* trigonal Ca9Sn2GeO3 in P-3m1: PBE density 3.566 g/cm³, mean distance to the nearest neighbour 2.603 Å, lattice constant a 6.810 Å, lattice constant c 8.334 Å, mean distance from Sn to its 12 nearest neighbours 3.412 Å, mean distance from Ge to its 12 nearest neighbours 3.389 Å
* rhombohedral ordered ScIn0.5Ga0.5O3 in R3: PBE density 5.196 g/cm³, mean distance to the nearest neighbour 2.043 Å, lattice constant a 5.345 Å, lattice constant c 14.35 Å, mean distance from In to its 6 nearest neighbours 2.224 Å, mean distance from Ga to its 6 nearest neighbours 2.057 Å
* monoclinic Cs3P2BrCl8 in C2/m: r²SCAN density 3.160 g/cm³, mean distance to the nearest neighbour 2.627 Å, lattice constant a 12.99 Å, lattice constant b 7.448 Å, lattice constant c 8.950 Å, β of the conventional cell 90.58 °
* cubic ordered Rb0.25Na0.75 in Fm-3m: PBEsol density 1.362 g/cm³, mean distance to the nearest neighbour 3.940 Å, lattice constant a 9.099 Å, mean distance from Rb to its 8 nearest neighbours 3.940 Å, mean distance from Na to its 8 nearest neighbours 3.940 Å
* Bi2SbAs3 in Cm: PBE density 7.379 g/cm³, mean distance to the nearest neighbour 2.703 Å, lattice constant a 8.052 Å, lattice constant b 12.52 Å, lattice constant c 7.230 Å, β of the conventional cell 109.3 °
* monoclinic HfZr3Nb2C3N3 in Pm: PBEsol density 8.514 g/cm³, mean distance to the nearest neighbour 2.244 Å, lattice constant a 5.570 Å, lattice constant b 3.207 Å, lattice constant c 7.818 Å, β of the conventional cell 90.01 °
* FeCo8Se6S2 in I4/mmm: PBEsol density 7.063 g/cm³, mean distance to the nearest neighbour 2.216 Å, lattice constant a 7.171 Å, lattice constant c 9.741 Å, mean distance from S to its 4 nearest neighbours 2.180 Å, mean distance from Se to its 4 nearest neighbours 2.264 Å
* rhombohedral Al4Ni3Ag in R-3m: PBE density 5.977 g/cm³, mean distance to the nearest neighbour 2.587 Å, lattice constant a 5.568 Å, lattice constant c 12.16 Å, mean distance from Ag to its 12 nearest neighbours 2.686 Å, mean distance from Ni to its 12 nearest neighbours 2.686 Å
* tetragonal BaSrTiRuO6 in P4mm: PBE density 6.144 g/cm³, mean distance to the nearest neighbour 2.139 Å, lattice constant a 3.976 Å, lattice constant c 8.034 Å, mean distance from Sr to its 12 nearest neighbours 2.787 Å, mean distance from Ba to its 12 nearest neighbours 2.856 Å
* orthorhombic Pd2PtAu2Ag in Amm2: PBEsol density 15.99 g/cm³, mean distance to the nearest neighbour 2.779 Å, lattice constant a 4.679 Å, lattice constant b 2.780 Å, lattice constant c 14.53 Å, mean distance from Pt to its 12 nearest neighbours 2.810 Å
* monoclinic B12Ge2C in Cm: PBEsol density 3.382 g/cm³, mean distance to the nearest neighbour 1.705 Å, lattice constant a 8.717 Å, lattice constant b 5.982 Å, lattice constant c 5.886 Å, β of the conventional cell 113.3 °
* Al5InP5As in R3: PBE density 3.002 g/cm³, mean distance to the nearest neighbour 2.404 Å, lattice constant a 6.859 Å, lattice constant c 19.53 Å, mean distance from In to its 4 nearest neighbours 2.555 Å, mean distance from Al to its 4 nearest neighbours 2.407 Å
* monoclinic ordered SnSe0.625S0.375 in Cm: rev-vdW-DF2 density 5.673 g/cm³, mean distance to the nearest neighbour 2.707 Å, lattice constant a 8.800 Å, lattice constant b 8.281 Å, lattice constant c 11.57 Å, β of the conventional cell 90.04 °
* cubic BaEu3O4 in Pm-3m: PBE density 7.706 g/cm³, mean distance to the nearest neighbour 2.606 Å, lattice constant a 5.213 Å, mean distance from Eu to its 6 nearest neighbours 2.606 Å, mean distance from Ba to its 6 nearest neighbours 2.606 Å
* tetragonal Tl2InSbS4 in I-42m: PBE density 5.313 g/cm³, mean distance to the nearest neighbour 2.689 Å, lattice constant a 7.872 Å, lattice constant c 7.803 Å, mean distance from Tl to its 4 nearest neighbours 3.222 Å, mean distance from In to its 4 nearest neighbours 3.176 Å
* cubic Ag4SO in P-43m: PBEsol density 6.370 g/cm³, mean distance to the nearest neighbour 2.090 Å, mean distance from O to its 4 nearest neighbours 2.052 Å, mean distance from S to its 4 nearest neighbours 2.278 Å
* K8Sb5P in Cm: PBE density 2.846 g/cm³, mean distance to the nearest neighbour 3.215 Å, lattice constant a 12.39 Å, lattice constant b 5.357 Å, lattice constant c 16.75 Å, β of the conventional cell 90.07 °
* monoclinic Ga2Al4P3Sb3 in Pm: PBEsol density 4.005 g/cm³, mean distance to the nearest neighbour 2.454 Å, lattice constant a 7.086 Å, lattice constant b 4.097 Å, lattice constant c 10.08 Å, β of the conventional cell 90.04 °
* monoclinic ordered K0.5Rb1.5Pd3Te4 in C2: PBE density 5.499 g/cm³, mean distance to the nearest neighbour 2.931 Å, lattice constant a 6.897 Å, lattice constant b 28.67 Å, lattice constant c 6.878 Å, β of the conventional cell 119.8 °
* orthorhombic K2PbO3 in Cmcm: PBEsol density 4.974 g/cm³, mean distance to the nearest neighbour 2.253 Å, lattice constant a 10.45 Å, lattice constant b 7.117 Å, lattice constant c 5.989 Å, mean distance from K to its 5 nearest neighbours 2.791 Å
* Na2SO4-III: PBEsol density 2.702 g/cm³, mean distance to the nearest neighbour 1.727 Å, lattice constant a 5.619 Å, lattice constant b 8.941 Å, lattice constant c 6.951 Å, mean distance from S to its 4 nearest neighbours 1.488 Å [expt.: density 2.696 g/cm³ (III (orthorhombic)), a = 5.627, b = 8.966, c = 6.974 Å (diffraction, on the paper's own axes)]
* AlGaAsSb in Pm: PBE density 4.532 g/cm³, mean distance to the nearest neighbour 2.542 Å, lattice constant a 7.327 Å, lattice constant b 4.239 Å, lattice constant c 7.337 Å, β of the conventional cell 109.3 °
* rhombohedral Nb2Cd3Sb3P in R3m: r²SCAN density 6.301 g/cm³, mean distance to the nearest neighbour 2.559 Å, lattice constant a 8.983 Å, lattice constant c 10.40 Å, mean distance from P to its 5 nearest neighbours 2.500 Å, mean distance from Sb to its 5 nearest neighbours 2.808 Å
* HfSnGe4Si2O16 in C2/m: PBEsol density 6.412 g/cm³, mean distance to the nearest neighbour 1.868 Å, lattice constant a 8.877 Å, lattice constant b 5.833 Å, lattice constant c 10.01 Å, β of the conventional cell 115.9 °